First-principles data

Crystal  Symmetry  System  Functional  Result  lab value
Fe5Pd7  C2/m  -  r2SCAN, quasi-harmonic to first order  r²SCAN orientation-averaged coefficient of linear thermal expansion at room temperature 12.62 ×10⁻⁶ K⁻¹; r2SCAN average linear TEC in the range 300–1000 K 13.2 ×10⁻⁶ K⁻¹; r2SCAN Grüneisen parameter γ at room temperature 2.26; constant-volume thermal pressure coefficient at room temperature from the r2SCAN functional 6.46 MPa/K  -
CdNa2TeS  P3m1, no. 156  -  derived from AMSET without the carriers' screening of phonons (r2SCAN's bands fitted to HSE06's, with spin-orbit coupling), and from the phonons' Boltzmann equation (r2SCAN)  ZT_max (p-type, T = 600 K, κph scaled from 300 K) 0.297  -
SiSe  Cmc21, no. 36  -  hybrid DFT (HSE06)  calculated direct band gap 0.99 eV  -
MgCu2O3  Cmmm, no. 65  -  r2SCAN+U  crystal density 5.32 g/cm³; ΔE vs. competing phases 251 meV/atom  -
ZnCd2O3  Imm2, no. 44  -  DFT (r2SCAN)  magnetization M 0.00 μ_B/atom  -
BiKO3  I4/mcm, no. 140  -  DFT (r2SCAN)  calculated band gap 0.00 eV  BiKO3 (phase not stated): band gap 2.04 eV
ZnSrH4  I41/a, no. 88  -  hybrid DFT (HSE06)  calculated band gap 3.58 eV  -
Au2SrGeS4  I222, no. 23  -  r2SCAN+rVV10  magnetization M 0.00 μ_B/atom  -
Zn2SrP2  P-3m1, no. 164  -  hybrid DFT (HSE06)  calculated direct band gap 1.81 eV  smallest direct gap 1.89 eV (powder, diffuse reflectance)
BeTe  F-43m  -  G₀W₀@r2SCAN, with spin-orbit coupling where it matters, averaged at 300 K, over all directions  G₀W₀ mean hole effective mass mh* 0.359 mₑ  -
AuY5Te4  I4/m, no. 87  -  hybrid DFT (HSE06)  ΔHf -1.41 eV/atom  -
InZn2LiS4  I-42m, no. 121  -  r2SCAN's bands fitted to HSE06's (with spin-orbit coupling)  E_CBM − E_VBM of the bands used (HSE06+SOC) 3.35 eV  -
Ag3SbO4  P4122, no. 91  -  DFT (r2SCAN)  calculated direct band gap 0.61 eV  -
CoScP  Pnma, no. 62  -  DFT (r2SCAN)  largest atomic magnetic moment 0.99 μ_B; saturation magnetization 0.25 T; modulus of the electron spin polarization P(EF) 13 %; energy of the lowest non-ferromagnetic order relative to the ferromagnetic state 29 meV per magnetic atom  -
In2Sc4O9  P-3c1, no. 165  -  DFT (r2SCAN)  mean atomic volume 12.0 Å³ per atom  -
Ta3YO9  P21/m, no. 11  temperature: 300, mass of: Y, mass: 175.0  Boltzmann equation in r2SCAN, with Y's mass set to 175  κl,avg (300 K, BTE, r2SCAN, mass of one element modified) 5.86 W/mK; maximum directional κL at room temperature from the r2SCAN phonon Boltzmann transport equation with one element's mass modified 7.96 W/mK; lattice thermal conductivity along the least conductive direction at room temperature (BTE, r2SCAN, one element's atomic mass modified) 4.68 W/mK; ratio of κph along the most conductive direction to that along the least conductive at room temperature with one element assigned a different mass (Boltzmann transport, r²SCAN meta-GGA) 1.70; orientationally averaged lattice thermal conductivity κl at room temperature with monoisotopic elements and mass substitution on one species (Peierls–Boltzmann equation, r2SCAN) 5.87 W/mK; r²SCAN BTE mode-averaged phonon linewidth normalized by frequency at room temperature with mass substitution on one element 2.15 %  -
double perovskite ReMnBa2O6  -  -  r2SCAN, quasi-harmonic to first order  r²SCAN orientation-averaged coefficient of linear thermal expansion at room temperature 11.1 ×10⁻⁶ K⁻¹; r2SCAN average linear TEC in the range 300–1000 K 11.9 ×10⁻⁶ K⁻¹; r2SCAN Grüneisen parameter γ at room temperature 1.67; constant-volume thermal pressure coefficient at room temperature from the r2SCAN functional 4.32 MPa/K  -
Ga2Sr3O6  I4/mmm, no. 139  -  HSEsol  magnetization M 0.00 μ_B/atom  -
La2O2Te  P-3m1  -  hybrid DFT (HSE06)  κL along a at room temperature (HSE06, BTE) 7.12 W/mK; κph,b (300 K, HSE06 BTE) 7.12 W/mK; c-axis κl at room temperature obtained by solving the BTE at the HSE06 level 8.50 W/mK; thermal-conductivity-weighted median phonon mean free path at room temperature from HSE06 BTE calculations 32.7 nm; κL,avg (300 K, isotopically pure, BTE, HSE06) 7.70 W/mK; 4ph share of heat-carrying phonon scattering at room temperature in HSE06 6 %  -
CsCuZrSe3  Cmcm  -  DFT (r2SCAN)  crystal density 5.36 g/cm³; ΔE vs. competing phases -76 meV/atom; E_coh per atom 4.32 eV/atom  -
AlMg6Li12  R-3, no. 148  -  r2SCAN+rVV10  rigidity modulus 13 GPa; Young's modulus of elasticity 33 GPa  -
(31-1) V3Ca2O8 surface  C2/m, no. 12  -  DFT (r2SCAN)  surface formation energy 0.64 J/m²  -
HfNi2Sb  P63/mmc, no. 194  -  DFT (r2SCAN)  rigidity modulus 69 GPa; Young's modulus of elasticity 182 GPa  -
Ca5Si7  P-62m  -  DFT (r2SCAN)  ratio of the second-largest to the largest principal plasma energy 0.31; flat-surface solar absorptance 57 %; plasmonic FOM (−Re ε/Im ε) at 1064 nm 0.00; reflectivity at 1064 nm 44 %; difference in reflectivity between polarization directions at a wavelength of 1064 nm 10 points  -
rhombohedral Sb2Te3  -  -  DFT (r2SCAN)  ΔHf -0.13 eV/atom  formation enthalpy -56.49 kJ/mol (273 K, metal solution calorimetry)
WMg3O6  R-3, no. 148  -  r2SCAN+U  crystal density 5.37 g/cm³; ΔE vs. competing phases 34 meV/atom  -
tetragonal Cu3YBa2O6  -  -  r2SCAN+U  ΔHf -2.19 eV/atom  -
Bi2O2BrCl  P4mm  -  r2SCAN+D4  magnetization M 0.00 μ_B/atom  -
Ni3InN  Pm-3m  -  DFT (r2SCAN)  rigidity modulus 72 GPa; Young's modulus of elasticity 194 GPa  -
Eu2SiS4  P21/m  -  DFT (r2SCAN)  mean atomic volume 23.6 Å³ per atom  volume 23.94 Å³/atom (diffraction)
AgGaTe2  I-42d  -  DFT (r2SCAN)  r2SCAN-BTE κl ∥ a at room temperature 1.74 W/mK; component of the lattice thermal conductivity tensor along b at room temperature (DFT-r2SCAN, BTE) 1.74 W/mK; lattice thermal conductivity κL in the c direction at room temperature from the phonon BTE with the r2SCAN functional 1.75 W/mK; Λ50 at room temperature (phonon BTE, r2SCAN) 72.9 nm; isotopically pure average lattice thermal conductivity at room temperature (r2SCAN, BTE) 1.75 W/mK; r2SCAN BTE 4ph share of heat-carrying phonon scattering at room temperature 23.1 %  thermal conductivity 1 W/(m K) (chalcopyrite, 300 K)
Cu3PdLa2  Imm2, no. 44  spin-orbit: if heavy  DFT (r2SCAN)  logarithmic moment ω_log of the Eliashberg spectral function at the r2SCAN level, after any spin-orbit correction 8.6 meV; London magnetic penetration depth of the defect-free crystal (r2SCAN plus any SOC correction) 56 nm; clean-limit coherence length (r2SCAN, with any SOC correction) 265 nm; relative spread of the superconducting gap over the Fermi surface (r2SCAN, with any SOC correction) 33 %; λ × mean-squared phonon energy from r2SCAN (SOC correction included, if any) 72 meV²  -